* rutile germanium dioxide: DFT (r2SCAN) κ_ph,a (300 K, r2SCAN BTE) 39.01 W m-1 K-1, lattice contribution to the thermal conductivity along b at 300 K (Boltzmann transport, r2SCAN meta-GGA) 39.01 W m-1 K-1, c-axis lattice thermal conductivity at 300 K from the Boltzmann transport equation with r2SCAN 62.27 W m-1 K-1, r2SCAN BTE mean free path Λ_50 at 50% thermal conductivity accumulation at 300 K 61.9 nm, average LTC at 300 K excluding isotope scattering, from r2SCAN Boltzmann transport calculations 49.35 W m-1 K-1, four-phonon scattering fraction for heat-carrying modes at 300 K from the Boltzmann transport equation with r2SCAN 2.0 % [expt.: GeO2 (P42/mnm): thermal conductivity = 52.9 W/(m K) (film, 1100 nm, along c, 300 K, time-domain thermoreflectance)]
* 1T-GeS2 [P-3m1]: r2SCAN+rVV10 κ_ph,a (300 K, r2SCAN BTE) 12.12 W m-1 K-1, lattice contribution to the thermal conductivity along b at 300 K (Boltzmann transport, r2SCAN meta-GGA) 12.12 W m-1 K-1, c-axis lattice thermal conductivity at 300 K from the Boltzmann transport equation with r2SCAN 2.10 W m-1 K-1, r2SCAN BTE mean free path Λ_50 at 50% thermal conductivity accumulation at 300 K 31.2 nm, average LTC at 300 K excluding isotope scattering, from r2SCAN Boltzmann transport calculations 8.90 W m-1 K-1, four-phonon scattering fraction for heat-carrying modes at 300 K from the Boltzmann transport equation with r2SCAN 4.0 %
* AsGaSZn [R3m]: r2SCAN+rVV10 κ_ph,a (300 K, r2SCAN BTE) 22.80 W m-1 K-1, lattice contribution to the thermal conductivity along b at 300 K (Boltzmann transport, r2SCAN meta-GGA) 22.80 W m-1 K-1, c-axis lattice thermal conductivity at 300 K from the Boltzmann transport equation with r2SCAN 21.70 W m-1 K-1, r2SCAN BTE mean free path Λ_50 at 50% thermal conductivity accumulation at 300 K 206.8 nm, average LTC at 300 K excluding isotope scattering, from r2SCAN Boltzmann transport calculations 23.09 W m-1 K-1, four-phonon scattering fraction for heat-carrying modes at 300 K from the Boltzmann transport equation with r2SCAN 10.4 %
* PtSbSi [Pbca]: DFT (r2SCAN) κ_ph,a (300 K, r2SCAN BTE) 19.88 W m-1 K-1, lattice contribution to the thermal conductivity along b at 300 K (Boltzmann transport, r2SCAN meta-GGA) 14.90 W m-1 K-1, c-axis lattice thermal conductivity at 300 K from the Boltzmann transport equation with r2SCAN 11.51 W m-1 K-1, r2SCAN BTE mean free path Λ_50 at 50% thermal conductivity accumulation at 300 K 117.6 nm, average LTC at 300 K excluding isotope scattering, from r2SCAN Boltzmann transport calculations 15.62 W m-1 K-1, four-phonon contribution to the total scattering rate of heat-carrying phonons at 300 K (r2SCAN) 3.2 %
* CuPdS3Sb [P2_12_12_1]: DFT (r2SCAN) κ_ph,a (300 K, r2SCAN BTE) 2.65 W m-1 K-1, lattice contribution to the thermal conductivity along b at 300 K (Boltzmann transport, r2SCAN meta-GGA) 4.32 W m-1 K-1, c-axis lattice thermal conductivity at 300 K from the Boltzmann transport equation with r2SCAN 2.63 W m-1 K-1, r2SCAN BTE mean free path Λ_50 at 50% thermal conductivity accumulation at 300 K 65.7 nm, average LTC at 300 K excluding isotope scattering, from r2SCAN Boltzmann transport calculations 3.24 W m-1 K-1, four-phonon scattering fraction for heat-carrying modes at 300 K from the Boltzmann transport equation with r2SCAN 7.8 %
* sodium tetrasulfide (NaS2) [I-42d]: DFT (r2SCAN) κ_ph,a (300 K, r2SCAN BTE) 0.69 W m-1 K-1, lattice contribution to the thermal conductivity along b at 300 K (Boltzmann transport, r2SCAN meta-GGA) 0.69 W m-1 K-1, c-axis lattice thermal conductivity at 300 K from the Boltzmann transport equation with r2SCAN 0.53 W m-1 K-1, r2SCAN BTE mean free path Λ_50 at 50% thermal conductivity accumulation at 300 K 9.7 nm, average LTC at 300 K excluding isotope scattering, from r2SCAN Boltzmann transport calculations 0.63 W m-1 K-1, four-phonon scattering fraction for heat-carrying modes at 300 K from the Boltzmann transport equation with r2SCAN 18.0 %
* chalcopyrite cadmium germanium phosphide: r2SCAN+rVV10 κ_ph,a (300 K, r2SCAN BTE) 14.25 W m-1 K-1, lattice contribution to the thermal conductivity along b at 300 K (Boltzmann transport, r2SCAN meta-GGA) 14.25 W m-1 K-1, c-axis lattice thermal conductivity at 300 K from the Boltzmann transport equation with r2SCAN 13.69 W m-1 K-1, r2SCAN BTE mean free path Λ_50 at 50% thermal conductivity accumulation at 300 K 321.7 nm, average LTC at 300 K excluding isotope scattering, from r2SCAN Boltzmann transport calculations 14.59 W m-1 K-1, four-phonon scattering fraction for heat-carrying modes at 300 K from the Boltzmann transport equation with r2SCAN 12.6 % [expt.: thermal conductivity = 11 W/(m K) (chalcopyrite, 300 K), thermal conductivity = 0.11 W/(cm K), or 11 W/(m K) (polycrystal, 298.2 K, n-type, stoichiometric)]
* zincblende aluminum arsenide [F-43m]: DFT (r2SCAN) κ_ph,a (300 K, r2SCAN BTE) 101.93 W m-1 K-1, lattice contribution to the thermal conductivity along b at 300 K (Boltzmann transport, r2SCAN meta-GGA) 101.93 W m-1 K-1, c-axis lattice thermal conductivity at 300 K from the Boltzmann transport equation with r2SCAN 101.93 W m-1 K-1, r2SCAN BTE mean free path Λ_50 at 50% thermal conductivity accumulation at 300 K 413.2 nm, average LTC at 300 K excluding isotope scattering, from r2SCAN Boltzmann transport calculations 101.93 W m-1 K-1, four-phonon contribution to the total scattering rate of heat-carrying phonons at 300 K (r2SCAN) 17.9 % [expt.: thermal conductivity = 0.91 W/(cm K), thermal conductivity = 98 W/(m K) (300 K)]
* barium borophosphate (BaBPO5) [P3_221]: DFT (r2SCAN) κ_ph,a (300 K, r2SCAN BTE) 1.59 W m-1 K-1, lattice contribution to the thermal conductivity along b at 300 K (Boltzmann transport, r2SCAN meta-GGA) 1.59 W m-1 K-1, c-axis lattice thermal conductivity at 300 K from the Boltzmann transport equation with r2SCAN 4.69 W m-1 K-1, r2SCAN BTE mean free path Λ_50 at 50% thermal conductivity accumulation at 300 K 12.1 nm, average LTC at 300 K excluding isotope scattering, from r2SCAN Boltzmann transport calculations 2.70 W m-1 K-1, four-phonon scattering fraction for heat-carrying modes at 300 K from the Boltzmann transport equation with r2SCAN 14.8 %
* ordered Cd0.2Zn0.8Te [I-4m2]: r2SCAN+rVV10 κ_ph,a (300 K, r2SCAN BTE) 7.39 W m-1 K-1, lattice contribution to the thermal conductivity along b at 300 K (Boltzmann transport, r2SCAN meta-GGA) 7.39 W m-1 K-1, c-axis lattice thermal conductivity at 300 K from the Boltzmann transport equation with r2SCAN 4.61 W m-1 K-1, r2SCAN BTE mean free path Λ_50 at 50% thermal conductivity accumulation at 300 K 107.2 nm, average LTC at 300 K excluding isotope scattering, from r2SCAN Boltzmann transport calculations 6.61 W m-1 K-1, four-phonon scattering fraction for heat-carrying modes at 300 K from the Boltzmann transport equation with r2SCAN 23.4 %
* Al2As2O7Sr [R32]: DFT (r2SCAN) κ_ph,a (300 K, r2SCAN BTE) 4.86 W m-1 K-1, lattice contribution to the thermal conductivity along b at 300 K (Boltzmann transport, r2SCAN meta-GGA) 4.86 W m-1 K-1, c-axis lattice thermal conductivity at 300 K from the Boltzmann transport equation with r2SCAN 3.43 W m-1 K-1, r2SCAN BTE mean free path Λ_50 at 50% thermal conductivity accumulation at 300 K 21.9 nm, average LTC at 300 K excluding isotope scattering, from r2SCAN Boltzmann transport calculations 4.38 W m-1 K-1, four-phonon scattering fraction for heat-carrying modes at 300 K from the Boltzmann transport equation with r2SCAN 11.0 %
* monoclinic Dy2O3 [C2/m]: DFT (r2SCAN) κ_ph,a (300 K, r2SCAN BTE) 3.69 W m-1 K-1, lattice contribution to the thermal conductivity along b at 300 K (Boltzmann transport, r2SCAN meta-GGA) 4.57 W m-1 K-1, c-axis lattice thermal conductivity at 300 K from the Boltzmann transport equation with r2SCAN 3.43 W m-1 K-1, r2SCAN BTE mean free path Λ_50 at 50% thermal conductivity accumulation at 300 K 27.9 nm, average LTC at 300 K excluding isotope scattering, from r2SCAN Boltzmann transport calculations 3.91 W m-1 K-1, four-phonon scattering fraction for heat-carrying modes at 300 K from the Boltzmann transport equation with r2SCAN 10.8 %
* H6OsSr2 [Fm-3m]: DFT (r2SCAN) κ_ph,a (300 K, r2SCAN BTE) 13.80 W m-1 K-1, lattice contribution to the thermal conductivity along b at 300 K (Boltzmann transport, r2SCAN meta-GGA) 13.80 W m-1 K-1, c-axis lattice thermal conductivity at 300 K from the Boltzmann transport equation with r2SCAN 13.80 W m-1 K-1, r2SCAN BTE mean free path Λ_50 at 50% thermal conductivity accumulation at 300 K 48.6 nm, average LTC at 300 K excluding isotope scattering, from r2SCAN Boltzmann transport calculations 14.09 W m-1 K-1, four-phonon scattering fraction for heat-carrying modes at 300 K from the Boltzmann transport equation with r2SCAN 15.0 %
* Cu2GaAlS4 [I-4]: DFT (r2SCAN) κ_ph,a (300 K, r2SCAN BTE) 8.31 W m-1 K-1, lattice contribution to the thermal conductivity along b at 300 K (Boltzmann transport, r2SCAN meta-GGA) 8.31 W m-1 K-1, c-axis lattice thermal conductivity at 300 K from the Boltzmann transport equation with r2SCAN 7.93 W m-1 K-1, r2SCAN BTE mean free path Λ_50 at 50% thermal conductivity accumulation at 300 K 289.4 nm, average LTC at 300 K excluding isotope scattering, from r2SCAN Boltzmann transport calculations 8.22 W m-1 K-1, four-phonon scattering fraction for heat-carrying modes at 300 K from the Boltzmann transport equation with r2SCAN 12.7 %
* wolframite-type gallium tantalate [P2/c]: DFT (r2SCAN) κ_ph,a (300 K, r2SCAN BTE) 10.03 W m-1 K-1, lattice contribution to the thermal conductivity along b at 300 K (Boltzmann transport, r2SCAN meta-GGA) 6.99 W m-1 K-1, c-axis lattice thermal conductivity at 300 K from the Boltzmann transport equation with r2SCAN 11.75 W m-1 K-1, r2SCAN BTE mean free path Λ_50 at 50% thermal conductivity accumulation at 300 K 38.2 nm, average LTC at 300 K excluding isotope scattering, from r2SCAN Boltzmann transport calculations 9.62 W m-1 K-1, four-phonon scattering fraction for heat-carrying modes at 300 K from the Boltzmann transport equation with r2SCAN 3.7 %
* Cd2Cs2S3 [C2/m]: DFT (r2SCAN) κ_ph,a (300 K, r2SCAN BTE) 0.52 W m-1 K-1, lattice contribution to the thermal conductivity along b at 300 K (Boltzmann transport, r2SCAN meta-GGA) 0.77 W m-1 K-1, c-axis lattice thermal conductivity at 300 K from the Boltzmann transport equation with r2SCAN 0.43 W m-1 K-1, r2SCAN BTE mean free path Λ_50 at 50% thermal conductivity accumulation at 300 K 2.8 nm, average LTC at 300 K excluding isotope scattering, from r2SCAN Boltzmann transport calculations 0.56 W m-1 K-1, four-phonon scattering fraction for heat-carrying modes at 300 K from the Boltzmann transport equation with r2SCAN 23.3 %